{"formula": "CuClI", "sg": "P1̄, No. 2", "case": "+0.75% strain applied along the [100] axis", "xc": "OFR2", "calculated bandgap [eV]": 0.00}
{"formula": "Lu₃AlTe₆", "sg": "R3̄, No. 148", "xc": "HSE06", "calculated bandgap [eV]": 1.04}
{"formula": "Na₂Ba₂UO₂S₄", "sg": "P1̄, No. 2", "xc": "DD-r²SCANH", "calculated bandgap [eV]": 3.29}
{"formula": "C₆H₈N₂", "sg": "P2₁/c, No. 14", "xc": "GW (G₀W₀@r²SCAN)", "calculated bandgap [eV]": 5.37}
{"formula": "Sr₂WTiO₆", "sg": "C2/m, No. 12", "case": "under uniaxial strain of -2.4% in the [100] direction, other dimensions fixed", "xc": "HISS", "calculated bandgap [eV]": 0.00}
{"formula": "NaBaLaBr₆", "sg": "P3, No. 143", "case": "(0001) biaxial strain, ε = +0.5%", "xc": "M08-HX", "calculated bandgap [eV]": 7.15}
{"formula": "SeS", "sg": "C2, No. 5", "xc": "HSE06+D3(BJ)", "calculated bandgap [eV]": 2.45}
{"formula": "NbAs₂", "sg": "C2/m, No. 12", "case": "(001) biaxial strain, ε = -1.2%", "expt.": "unstrained NbAs2 (C2/m): band gap = 0 eV (a metal, no gap)", "xc": "r²SCAN", "calculated bandgap [eV]": 0.00}
{"formula": "PbCu₂TiS₄", "sg": "I222, No. 23", "case": "3 GPa", "xc": "GW (G₀W₀@r²SCAN)", "calculated bandgap [eV]": 0.66}
{"formula": "W₃Ir", "sg": "Pm3̄n, No. 223", "case": "using the V₃Ir cell parameters", "expt.": "unstrained W3Ir (phase not stated): band gap = 0 eV (a metal, no gap)", "xc": "r²SCAN", "calculated bandgap [eV]": 0.00}
{"formula": "PbTiAs₂O₈", "sg": "C2/m, No. 12", "case": "using the BaTiAs₂O₈ cell parameters", "xc": "HSE06", "calculated bandgap [eV]": 4.26}
{"formula": "HfZrO₂Se₂", "sg": "Pmm2, No. 25", "case": "10 GPa", "xc": "HSE06@PBE", "calculated bandgap [eV]": 1.73}